Within DFT-r2SCAN, Ba3O (No. 148) is found to have a ρ of 4.33 g/cc, an energy above the convex hull of competing phases of 147 meV atom⁻¹, a cohesive energy Ec of 3.49 eV per atom and a N(EF) of 0.83 per eV per atom.

Within DFT-PBEsol, the (11-20) face of Cu4NiHo (No. 187) (treated as non-magnetic) is found to have a vacuum work function of 4.21 eV.

Within DFT-r2SCAN, Au2Ir3 (No. 166) is found to have a formation energy from the elements of 0.30 eV per atom.

Within DFT-r2SCAN, the (10-10) face of GaZr2N (No. 194) is found to have a vacuum work function of 3.57 eV.

CdCu2PbTe3S (No. 8) was studied in DFT-HSE06, where its calculated band gap Eg equals 0.00 eV.

Within r2SCAN+rVV10, SnSc5Te5 (No. 12) is found to have a compression modulus of 57 GPa.

Sr4Ir2O9 (P-3m1) was studied in DFT-r2SCAN, where its compression modulus equals 103 GPa.

Experimentally, MnCaGe (P4/nmm) has an ordered moment of 3.8 μB (powder, for Mn, neutron diffraction). MnCaGe (No. 129) was studied in DFT-r2SCAN, where its largest atomic magnetic moment equals 3.91 μB, its magnetisation μ0M equals 0.00 T and its energy advantage of parallel spin alignment over the best alternative arrangement equals -320 meV per magnetic atom.

Within DFT-r2SCAN, orthorhombic neodymium orthoferrite is found to have a phonon MFP at 50% of cumulative κL at 300 K from the Boltzmann transport equation with r2SCAN of 45.7 nm and a four-phonon scattering fraction for heat-carrying modes at 300 K from the Boltzmann transport equation with r2SCAN of 6.5 %.

Within DFT-r2SCAN, Au3PdHf2 (No. 99) is found to have a compression modulus of 176 GPa.

The (001) face of Bi2Ni3Se2 (No. 12) (treated as non-magnetic) was studied in r2SCAN+rVV10, where its vacuum work function equals 4.49 eV.

ScAgSeS (No. 156) was studied in DFT-r2SCAN, where its compression modulus equals 69 GPa.

Within r2SCAN+rVV10, Ba3Ge2P4 (No. 14) is found to have a calculated smallest direct gap of 1.15 eV.

Within DFT-PBEsol, the (103) face of MnZrSi2 (No. 71) is found to have an E_surf of 2.18 J m-2.

In experiments on Mo3Ge (Pm-3n), the formation enthalpy is -21 kJ/mol. A15 Mo3Ge (No. 223) was studied in DFT-r2SCAN, where its formation energy from the elements equals -0.15 eV per atom.

Within rev-vdW-DF2, SrGaGe (P63/mmc) is found to have a magnetic moment of 0.00 μB per atom.

CuBCl4 (No. 112) was studied in DD-r2SCANH with spin-orbit coupling, where its excess of the smallest direct bandgap over the fundamental bandgap at the DD-r2SCANH level equals 0.14 eV.

CoCu2SiO5 (No. 12) was studied in r2SCAN+U, where its formation energy from the elements equals -1.66 eV per atom.

InAuMg (No. 216) was studied in DFT-r2SCAN, where its atomic volume equals 22.3 Å³/atom.

The (001) surface of V6Mo5Fe (Immm) was studied in DFT-r2SCAN, where its E_surf equals 2.78 J m-2.

Within Eliashberg theory (on r2SCAN's linear response, with PBEsol's spin-orbit correction), HgRu2Y3 (No. 123) is found to have a r2SCAN electronic specific heat coefficient γ, including any spin-orbit correction of 11.19 mJ/(mol K²), a Tc (anisotropic Eliashberg, r2SCAN, any SOC correction included) of 0.2 K, an electron-phonon coupling constant λ of 0.36, a superconducting critical temperature Tc from the isotropic Eliashberg equations of 0.0 K, an electron–phonon coupling constant times mean square phonon energy (r2SCAN, including any spin–orbit correction) of 56 meV² and an Allen-Dynes logarithmic average frequency ωln (r2SCAN, any SOC correction included) of 9.7 meV.

Within AMSET without the carriers' screening of phonons (r2SCAN's bands fitted to HSE06's, with spin-orbit coupling), Mg2CdSe3 (Cc) is found to have a ratio of POP to total scattering rate for holes in the pristine crystal at T = 900 K of 92 %, a p-type power factor anisotropy at 900 K (AMSET, best-axis peak over worst-axis value at the same doping) of 1.5, a p-type PF_max (AMSET, best axis, 900 K) of 6.7 μW/(cm K²), a hole conductivity σp from AMSET (10¹⁹ holes/cm³, 900 K) of 4 S/cm and a μh (p = 10¹⁹ cm⁻³, 900 K, AMSET) of 2 cm² V⁻¹ s⁻¹.

Within r2SCAN+U, CrAl2Li3O6 (No. 12) is found to have a ρ of 3.73 g/cc and an energy above the convex hull of competing phases of 6 meV atom⁻¹.

TiMnO4 (No. 14) was studied in r2SCAN+U, where its compression modulus equals 235 GPa.

Within Boltzmann equation in r2SCAN+U, Fe3P6O20 (C2221) is found to have a relative contribution of phonon coherences to the lattice thermal conductivity at 300 K (BTE, r2SCAN+U) of 54.67 % and a mean phonon Γ/ω (r2SCAN+U, 300 K) of 4.1 %.

Cd2Pt3 (No. 155) was studied in DFT-r2SCAN, where its formation energy from the elements equals 0.02 eV per atom.

In3AgAs2Te2 (No. 115) (temperature: 300) was studied in Boltzmann equation in PET-MAD, on a structure that the potential relaxed and DFT didn't (remark: without scattering by electrons), where its MLIP-BTE κl ∥ b at 300 K equals 2.95 W m⁻¹ K⁻¹ and its c-axis κ_lat at 300 K from Boltzmann transport with a machine-learned force field equals 1.97 W m⁻¹ K⁻¹.

Zn3TeSe2 (No. 9) (wavelength: 580, thickness: 500, diameter: 5, bias: 0, gap: G0W0, bands: semilocal) was studied in G0W0@r2SCAN, with r2SCAN's spin-orbit correction, where its calculated photodiode Eg equals 2.25 eV.

Within r2SCAN, from the optical spectrum, SrGa2 (P6/mmm) is found to have a free-carrier plasma frequency ωp of 3.90 eV.

Within r2SCAN with independent particles and HSE06's gap, at 589 nm, InRbTe2 (No. 140) is found to have a refractive-index anisotropy Δn at 589 nm (when below the direct energy gap) of 0.358 and a refractive index n at 589 nm (below the direct band gap) of 2.89.

AgCu4Nd (No. 216) was studied in r2SCAN, with independent particles, where its thin-film extinction coefficient (k) at λ = 248 nm equals 2.03 and its thin-film refractive index (n) at λ = 248 nm equals 1.81.

BaSrCeZrO6 (P21) (temperature: 300) was studied in DFT-r2SCAN, where its c-axis κ_lat at 300 K from first-principles Boltzmann transport (r²SCAN) equals 2.01 W m⁻¹ K⁻¹.